Calculated properties

| compound | symmetry | theory | volume per atom [Å³/atom] | experiment |
|---|---|---|---|---|
| HgTiTeO6 | #146 | r2SCAN meta-GGA | 12.2 | - |
| ScMg2 | #129 | r2SCAN meta-GGA | 23.3 | - |
| RbGe4Nb16Te16 | #6 | r²SCAN+rVV10 | 27.5 | - |
| CuInSe2 | Pbam | r²SCAN+rVV10 | 24.4 | CuInSe2 (I-42d): volume = 24.29 Å³/atom (diffraction) |
| ilmenite NaBiO3 | - | r²SCAN+rVV10 | 14.0 | volume = 14.30 Å³/atom (diffraction) |
| KSnOF3 | #62 | HSE06 hybrid DFT | 16.4 | - |
| NaZn6Mo16TcO56 | #1 | r2SCAN meta-GGA | 18.2 | - |
| WC-type HfS | P-6m2 | r2SCAN meta-GGA | 17.1 | - |
| Ni4Cu4Al | I4/mmm | r2SCAN meta-GGA | 11.1 | - |
| SbAsSeS2 | #14 | r²SCAN+D4 | 26.2 | - |
| MgZnSiO4 | Imma | r2SCAN meta-GGA | 9.5 | - |
| BeThN2 | #33 | r2SCAN meta-GGA | 15.2 | - |
| NaSbTe2 | #164 | r²SCAN+rVV10 | 31.2 | - |
| RbNaY2O4 | #187 | r2SCAN meta-GGA | 15.5 | - |
| CaMg2Cd6 | Immm | r²SCAN+rVV10 | 22.7 | - |
| Zr2GeAsSeS | #115 | DFT-LDA | 17.8 | - |
| Cu2Mo4O13 | P-1 | r2SCAN meta-GGA | 13.9 | - |
| LaNbO4 | #36 | r2SCAN meta-GGA | 13.7 | LaNbO4 (C2/c): volume = 13.85 Å³/atom (diffraction) |
| NaO2 | Pnnm | r²SCAN+rVV10 | 12.8 | volume = 13.53 Å³/atom (diffraction) |
| SrCe2O4 | I-42d | r2SCAN meta-GGA | 14.9 | - |
| YInO3 | #148 | HSE06+D3 | 13.3 | YInO3 (P63cm): volume = 13.86 Å³/atom (diffraction) |
| scheelite SrWO4 | #88 | r2SCAN meta-GGA | 14.7 | - |
| CsNi4P3 | #123 | r2SCAN meta-GGA | 17.0 | - |
| TiO2 | #227 | HSE06 hybrid DFT | 23.9 | TiO2 (P42/mnm): volume = 10.39 Å³/atom (300 K, diffraction) |
| Rb2Cu2TeS | #51 | HSE06+D3 | 24.0 | - |
| zinc blende BeTe | - | r2SCAN meta-GGA | 22.6 | - |
| CaY4O4TeF4 | #123 | r2SCAN meta-GGA | 15.4 | - |
| Ag2TiSbSe4 | #74 | r²SCAN+rVV10 | 22.0 | - |
| Ba2VReO8 | #82 | r2SCAN meta-GGA | 16.2 | - |
| Sn4Nb8W5O39 | #75 | r2SCAN meta-GGA | 13.9 | - |
| KTiO(OH)3 | #146 | HSE06 hybrid DFT | 13.9 | - |
| HgZn4Te5 | I-4 | r2SCAN meta-GGA | 29.8 | - |